Calculated properties

PBEsol gives an ultrathin sheet of Zr2TeS2Se (at the lattice parameters of Sn2TeS2Se) an average nearest-neighbor distance ⟨d_NN⟩ of 2.622 Å, a geometric thickness (center to center of the outermost atoms) of 3.411 Å and a mean distance between the zirconium site and the 6 closest atoms of 2.676 Å.

PBEsol predicts that MoAl2 [I4/mmm] (remark: doubtful: the cell is unstable against strain in DFT) has an elastic stiffness constant C11 of 119.4 GPa, an elastic stiffness constant C12 of 208.9 GPa, an elastic stiffness constant C13 of 113.0 GPa, an elastic stiffness constant C33 of 216.8 GPa and an elastic stiffness constant C44 of 83.29 GPa.

MACE-MPA-0 (machine-learned potential) gives titanium tantalum tungsten nitride (TiTaWN3) [Pm, monoclinic] a softest optical mode frequency at q = 0 (negative if unstable) of 103.7 cm-1.

PBEsol gives SiCO4 [P21] (+2.4% biaxial strain in the (010) plane, other dimensions held) a calculated band gap of 6.33 eV.

r2SCAN+rVV10 predicts that PbSbS2Br [C2/m, monoclinic] (uniaxial [100] strain of +1%) has an electron effective mass of 0.35 m0.

r2SCAN predicts that Ag3CuAl8 intermetallic [C222, orthorhombic] (biaxially strained by +0.8% in the (001) plane) has a mean atomic volume of 16.8 Å^3/atom.

PET-OMat-S (machine-learned potential) gives strontium hafnium zirconium nitride (Sr2HfZrN4) [C2/m, monoclinic] a mean atomic volume of 14.6 Å^3/atom.

PBE+U gives barium calcium titanium oxide (Ba2CaTi3O9) [Cmm2, orthorhombic] a mean atomic volume of 12.9 Å^3/atom.

PBEsol+D3(BJ) predicts that In2Ga2PSbAs2 [C2] (remark: doubtful: it includes the strain energy of another functional's geometry) has an enthalpy of formation of -0.13 eV per atom.

PBE gives Pb2ZrTiO6 [P4/mmm] a D_calc of 7.945 g/cm³, an average nearest-neighbor distance ⟨d_NN⟩ of 2.174 Å, an a-axis length of 5.749 Å, a unit cell dimension c of 4.108 Å and a mean distance between the lead site and the 12 closest atoms of 2.885 Å.

PET-OMat-S (machine-learned potential) gives Cu3Au-type PdAu3 a mean atomic volume of 17.2 Å^3/atom.

PBE gives marcasite-type RuAs2 (uniaxial [010] strain of +0.75%) a softest optical mode frequency at q = 0 (negative if unstable) of 124.9 cm-1.

SevenNet-0 (machine-learned potential) predicts that hafnium zirconium nitride (Hf2Zr3N5) [I4/mmm, tetragonal] has an enthalpy of formation of -1.74 eV per atom.

r2SCAN predicts that titanium selenide (Ti5Se4) [I4/m, tetragonal] (ε_biax = +1.5% in the (001) plane, all other strains zero) has an average nearest-neighbor distance ⟨d_NN⟩ of 2.607 Å, a min. Ti–1NN distance of 2.595 Å and a maximum first-shell bond length around titanium of 2.870 Å.

LDA predicts that Al3As2Sb [Imm2] (+1.6% uniaxial strain along [100]) has a calculated band gap of 1.13 eV.

LDA gives Cd4Hg2SeS5 [P3m1] (remark: doubtful: the gap is so narrow that the bands may be crossed or inverted) a calculated minimum direct band gap of 0.056 eV.

PBEsol gives InGaAsSb [Pm, monoclinic] a mean distance between the arsenic site and the 4 closest atoms of 2.585 Å.

PBE+U predicts that Li3Ni3SiO8 [P2/m, monoclinic] has an enthalpy of formation of -1.85 eV per atom.

GFN1-xTB (tight binding) gives ZrTi3O8 [P-4m2] (+1.5% uniaxial strain along [110]) a mean atomic volume of 11.0 Å^3/atom.

PBE+D3(BJ) predicts that MgSnO2 [P4mm] (at 2 GPa) (remark: doubtful) has a unit cell dimension c of 4.282 Å.

GFN1-xTB (tight binding) predicts that GeSi5C6 [P3m1] has a hole effective mass m_h* harmonically averaged over directions of 1.054 m0.

SCAN gives BiO2 [Fm-3m] a mean atomic volume of 13.5 Å^3/atom. In the lab, BiO2 (P21/m) shows a volume of 23.80 Å³/atom (298 K, diffraction).

PBEsol gives Fe4O3F5 [Cmcm, orthorhombic] (remark: not the ground state) a net magnetic moment μ of 1.32 Bohr magnetons per atom.

rigid-ion Morse (force field) predicts that ZrGe3O8 [Pmmm, orthorhombic] has a mean atomic volume of 10.3 Å^3/atom.

PBE+U predicts that V2SeO6 [P42/mnm, tetragonal] has a net magnetic moment μ of 0.22 Bohr magnetons per atom.

PET-OMat-S (machine-learned potential) gives tantalum vanadium oxide (TaVO5) [P2/m, monoclinic] (at 15 gigapascals) a mean atomic volume of 11.5 Å^3/atom. As measured, TaVO5 (Pnma) at ambient pressure has a volume of 16.19 Å³/atom (diffraction).

WC gives zirconium hafnium oxide (Zr3HfO8) [Pmm2, orthorhombic] (uniaxial [100] strain of +1.5%) (remark: doubtful) a hole effective mass m_h* harmonically averaged over directions of 1.162 m0.

r2SCAN gives GaAlNP [R3m] (at 2.5 GPa) an a-axis length of 3.443 Å, a unit cell dimension c of 17.35 Å, a D_calc of 3.963 g/cm³, an average nearest-neighbor distance ⟨d_NN⟩ of 2.052 Å, a min. N–1NN distance of 1.970 Å and a maximum first-shell bond length around nitrogen of 2.043 Å.

vdW-DF-cx predicts that ScGe2SbTe5 [P3m1] has a hole effective mass m_h* harmonically averaged over directions of 0.109 m0.

HSE06 predicts that scandium indium gallium oxide (ScIn2GaO6) [R3, rhombohedral] (biaxially strained by -1.2% in the (0001) plane) has a calculated band gap of 3.86 eV.

PBE+U predicts that sodium cobalt fluoride (NaCoF4) [Pbcn, orthorhombic] has an enthalpy of formation of -2.54 eV per atom.

HSE06 gives Sc2GeSiO7 [Cm, monoclinic] a calculated minimum direct band gap of 6.530 eV.